Calculated properties

Task: estimate the DFT (PBE) result for ordered Ba0.5Sr0.5HfO3 (space group I-42m) (under biaxial strain of -2% in the (110) plane).
Answer: energy relative to the unstrained structure 13.76 meV/atom and direction-averaged in-plane stress σip (positive for tension) -7.738 GPa

Task: estimate the DFT (PBE) result for TbFe5Al7 (space group Imm2).
Answer: atomic volume 14.5 Å³/atom

Task: estimate the PBE+D3(BJ) result for clinopyroxene CaMgSi2O6 (uniaxial [010] strain of -1.5%).
Answer: computed smallest valence-to-conduction band gap at the same k-point 4.961 eV

Task: estimate the optB88-vdW result for PtPbSeTe (space group P4/mmm).
Answer: atomic volume 26.1 Å³/atom

Q: What does DFT (PBEsol) give for ordered Cd0.5Hg0.5Te (space group R3m)?
A: The density is 6.900 g cm⁻³, the nearest-neighbor distance averaged over all atoms is 2.808 Å, the cell parameter a is 4.593 Å, the c is 22.46 Å and the average Hg-site bond length (4 nearest neighbors) is 2.817 Å.

Task: estimate the DFT (PBEsol) result for antifluorite Rb2S (space group Fm-3m).
Answer: lowest optical-branch frequency at the BZ center (negative for an imaginary mode) 82.30 cm-1

Task: estimate the DFT (PBEsol) result for CaMgOS (space group Cm) (remark: doubtful: the cells may differ in a second way, such as a distortion that only some of them made, so their differences needn't come from the stated change).
Answer: atomic volume 18.4 Å³/atom

Measurements on unstrained WSnO4 (Pnna) find a volume of 13.65 Å³/atom (diffraction).
Task: estimate the PET-OMAD-S (machine-learned potential) result for WSnO4 (space group P4/mmm) (-2.4% biaxial strain in the (110) plane).
Answer: atomic volume 10.1 Å³/atom

Task: estimate the DFT (PBEsol) result for Ta2CP (space group P6_3/mmc).
Answer: lowest optical-branch frequency at the BZ center (negative for an imaginary mode) 92.46 cm-1

Task: estimate the PET-MAD-S 1.6 (machine-learned potential) result for ordered Ga0.75Al0.25As (space group P3m1).
Answer: atomic volume 22.9 Å³/atom

Q: What does DFT (PBEsol) give for AlBN2 (space group P3m1) (at 20 GPa)?
A: The average high-frequency dielectric constant is 4.787.

Task: estimate the DFT (PBEsol) result for IrNi7Si8 (space group Cm) (P = 4 GPa).
Answer: cell parameter a 10.31 Å, lattice parameter b 6.622 Å, c 5.610 Å, density 7.179 g cm⁻³, nearest-neighbor distance averaged over all atoms 2.274 Å and shortest Si–neighbor distance in the first coordination shell 2.234 Å

Q: What does GFN1-xTB (tight binding) give for HfTi3O8 (space group Pm) (remark: doubtful: it relaxed to a cell whose proportions differ from the given one's by over 8%)?
A: The CBM effective mass is 2.54 m_e.

Task: estimate the PBE+D3(BJ) result for TaMoS2Te2 (space group P3m1) (under biaxial strain of +2.4% in the (0001) plane).
Answer: cell parameter a 3.472 Å, c 12.63 Å, density 7.511 g cm⁻³, nearest-neighbor distance averaged over all atoms 2.562 Å, shortest Mo–neighbor distance in the first coordination shell 2.451 Å and longest Mo bond length in the first coordination shell 2.734 Å

When SrZrO3 (Pnma) is measured, the Poisson's ratio is 0.25. When SrZrO3 (perovskite, Pnma) is measured, the Young's modulus is 170 GPa.
Task: estimate the MACE-MPA-0 (machine-learned potential) result for SrZrO3 (space group P4/mbm).
Answer: Hill shear modulus 87.06 GPa, E_VRH 217.7 GPa, structural energy difference relative to the Pnma form 19.96 meV/atom, Poisson's ratio (Voigt–Reuss–Hill average) 0.250, aggregate compressional wave velocity VP 7.074 km s⁻¹ and polycrystalline shear wave velocity 4.085 km s⁻¹

Q: What does r2SCAN+D3(BJ) give for ordered Hf0.25Zr0.75O2 (space group P-4m2)?
A: The formation enthalpy is -3.77 eV/atom.